Within r²SCAN, the (221) surface of Ta4NiAl [P4/mcc] (no spin) is found to have a work function φ of 4.24 eV.
Within r2SCAN+rVV10, a (0001)-oriented hcp Mg surface is found to have a work function φ of 3.88 eV. When the (0001) surface of Mg (P63/mmc) is measured, the work function is 3.84 eV (hcp, (0001) face).
The (100) surface of LaRhSi3 [I4mm] was studied in r²SCAN, where its work function φ equals 3.85 eV.
Within r2SCAN+rVV10, a (100)-oriented rock-salt LaTe surface is found to have a work function φ of 2.86 eV.
a (121)-oriented Bi₄In₄Ba₃ surface [No. 71] was studied in r2SCAN+rVV10, where its work function φ equals 3.72 eV.
Within r²SCAN, the (210) surface of Ta3In [Pm-3n] is found to have a work function φ of 4.26 eV.
a (213̄0)-oriented Sn₃NiZr₅ surface [No. 193] (no spin) was studied in r²SCAN, where its work function φ equals 4.21 eV.
Within r²SCAN, a (310)-oriented Rh₃Fe₄ surface [No. 12] is found to have a work function φ of 4.29 eV.
The (100) surface of Ti2Pd2Pt [Cmcm] was studied in r2SCAN+rVV10, where its work function φ equals 4.84 eV.
a (001)-oriented Ti₂Ge₃Si surface [No. 51] was studied in r²SCAN, where its work function φ equals 4.21 eV.
a (131)-oriented Fe₅Ti surface [No. 65] was studied in r²SCAN, where its work function φ equals 4.74 eV.
Within r²SCAN, the (010) surface of CrB-type NbB [Cmcm] is found to have a work function φ of 3.92 eV. In experiments on NbB (Cmcm), the work function is 3.61 eV (298 K).
The (10-11) surface of SmMn6Ge6 [P6/mmm] was studied in RPBE, where its work function φ equals 4.35 eV.
Within r²SCAN, a (001)-oriented Zr₃AsTe₃ surface [No. 11] is found to have a work function φ of 4.40 eV.
a (112̄)-oriented Ag₂Te₂Se surface [No. 166] was studied in r2SCAN+rVV10, where its work function φ equals 4.75 eV.
Within r²SCAN, a (010)-oriented CrB-type ScSi surface is found to have a work function φ of 2.58 eV.